Simulation summary

## orthorhombic Pb3HfTi2Se9 (space group #65)
DFT-PBE results
remark: doubtful: it includes the strain energy of another functional's geometry
E_form: -0.7 eV/atom

## InAlN2 (space group P3m1)
DFT-PBE results
remark: doubtful: it includes the strain energy of another functional's geometry
E_form: -0.5 eV/atom

## orthorhombic Lu5Cr2B2C5 (space group #65)
DFT-PBE results
E_form: -0.2 eV/atom

## gamma-silicon nitride
MS2 results
remark: doubtful: it includes the strain energy of another functional's geometry
E_form: -1.0 eV/atom
experiment: formation enthalpy -776 kJ/mol, or -1.149 eV/atom (powder, oxide melt drop solution calorimetry)

## rhombohedral Cu2PI (space group #166)
DFT-PBEsol results
E_form: 0.1 eV/atom

## tetragonal CaZn2Ge2 (space group #129)
AM05 results
E_form: -0.3 eV/atom

## monoclinic Ho2CoGe2 (space group #12)
DFT-PBE results
E_form: -0.8 eV/atom

## tetragonal Ca2AuGaO4 (space group #123)
SevenNet-0 (machine-learned potential) results
E_form: -1.7 eV/atom

## ZnIn2Te4 (space group I-4)
PET-OMAD-S (machine-learned potential) results
E_form: -0.3 eV/atom

## Li4SrSe2I2 (space group P4/mmm)
PET-OMAD-S (machine-learned potential) results
E_form: -1.4 eV/atom

## tetragonal LiSc (space group #99)
DFT-PBE results
remark: doubtful: it includes the strain energy of another functional's geometry
E_form: 0.1 eV/atom

## AlB2-type MgB2 (space group P6/mmm)
revPBE results
E_form: -0.1 eV/atom
experiment: formation enthalpy -13.3 kcal/mol, or -0.192 eV/atom (298 K)